Calculated properties

When PbSe (Fm-3m) is measured, the cohesive energy is 523 kJ/mol (heats of formation). When PbSe (clausthalite, Fm-3m) is measured, the density is 8.269 g/cm³ (X-ray). When lead(II) selenide (PbSe) (#63) is calculated with r2SCAN+rVV10, the density is 8.36 g/cm³, the energy above competing phases is 35 meV/atom and the cohesive energy is 3.54 eV/atom.

When CaCd7O8 (#42) is calculated with HSE06, the formation energy is -1.27 eV/atom.

When CdAlBiTe (R3m) is calculated with r2SCAN, the shear modulus is 20 GPa and the Young's modulus is 51 GPa.

We ran r2SCAN+rVV10 on MgSbS2Cl (#12) and found that its volume is 22.3 Å³/atom.

We ran HSE06 on Ag2BeSiTe4 (#82) and found that its magnetic moment is 0.00 μB/atom.

We ran r2SCAN on Gd24Ga7AlO48 (#8) and found that its calculated band gap is 4.21 eV.

When a neutral As monovacancy (VAs) in CuPdAsSe2 (#36) (arsenic-rich environment) is calculated with r2SCAN+rVV10, the formation energy is 1.80 eV.

We ran r2SCAN on ZrFeAl (#63) (remark: the magnetic order is undecided) and found that its largest atomic moment is 2.50 μB, its magnetisation is 0.00 T, its size of the spin polarisation at Fermi level is 0.00 % and its lead of parallel spins over the best other order is -3 meV per magnetic atom.

When Ag2CdGeS4 (#82) is calculated with r2SCAN, the formation energy is -0.44 eV/atom.

We ran r2SCAN+rVV10 on neptunyl(VI) fluoride (NpO2F2) (#166) and found that its volume is 15.1 Å³/atom.

When the (0001) face of Ti3CdC2 (#194) is calculated with the study of a molecule's splitting in DFT (r2SCAN, on a path from the gas that only a learned potential relaxed) (remark: on the Ti side of (0001)), the barrier to splitting gaseous H2O in r2SCAN is 0.00 eV.

In experiments on V2Al5Ge5 (Cmcm), the volume is 16.61 Å³/atom (293 K, diffraction). We ran r2SCAN on V2Al5Ge5 (#63) and found that its volume is 16.4 Å³/atom.

We ran HSE06 on TmAgW2O8 (P2/c) (remark: 4f moments left out) and found that its magnetic moment is 0.00 μB/atom.

We ran HSE06 on LaCu2O4 (#15) (remark: the magnetic order is undecided) and found that its magnetic moment is 0.00 μB/atom.

We ran r2SCAN+rVV10 on cadmium fluorosulfate (CdS2O6F2) (#148) and found that its formation energy is -1.66 eV/atom.

We ran r2SCAN on VZnAl2 (#139) and found that its density is 4.86 g/cm³, its energy above competing phases is 67 meV/atom, its cohesive energy is 3.53 eV/atom and its states at Fermi level is 0.36 per eV per atom.

We ran an optimally tuned hybrid (PBE-based, with a spin-orbit correction) on Ag2In2Se3S (#5) and found that its calculated excess of the least direct gap over the band gap, by the optimally tuned hybrid is 0.00 eV.

When the (0001) face of IrPt5 (#164) (slab: large) is calculated with r2SCAN, the adsorption energy of H by r2SCAN is -0.59 eV, the adsorption energy of CO by r2SCAN is -2.006 eV and the adsorption energy of H less that of CO by r2SCAN is 1.42 eV.

When La2Cu3Zn2 (Cmcm) is calculated with r2SCAN, from the Fermi surface, the mean plasma frequency is 3.41 eV.

When Sr2Au3Hg (#8) is calculated with r2SCAN+rVV10, the volume is 24.9 Å³/atom.

We ran revTPSS on Co in an interstitial position (Co_i) in TiTaSi (#70) and found that its binding energy of one added Co atom is -2.21 eV, its volume that one added Co atom takes up is 10.7 Å³ and its change of the cell's net moment with one Co atom added is 0.00 μB.

We ran r2SCAN on Tb3Be2Ge4 (#12) and found that its volume is 18.6 Å³/atom.

Experimentally, Ag2ZnGeS4 (I-42m) has a band gap of 2.5 eV (tetragonal). We ran an optimally tuned hybrid with spin-orbit coupling on stannite-type Ag2ZnGeS4 and found that its calculated band gap is 2.03 eV.

When V15FeC8 (#8) is calculated with r2SCAN, the volume is 10.7 Å³/atom.

When Ba2RuO3 (#71) is calculated with r2SCAN, the volume is 17.6 Å³/atom.

When the (111) face of ZrFeSb (#216) is calculated with r2SCAN, the surface energy is 1.47 J/m2.

We ran r2SCAN on Ni3AuSi6 (#166) and found that its formation energy is -0.34 eV/atom.

We ran HSE06+D3 on Ag2CdSiTe2Se2 (#5) and found that its volume is 27.1 Å³/atom.

When Sc8As4Se3 (#12) is calculated with r2SCAN, the shear modulus is 54 GPa and the Young's modulus is 132 GPa.

When the (110) surface of Ga2SbSe (P4/mmm) is calculated with r2SCAN+rVV10, the work function is 4.58 eV.

When LiCoMnO4 (#74) is calculated with r2SCAN, the shear modulus is 81 GPa and the Young's modulus is 208 GPa.

We ran r2SCAN on Mo8Ga41 (#148) and found that its shear modulus is 48 GPa and its Young's modulus is 125 GPa.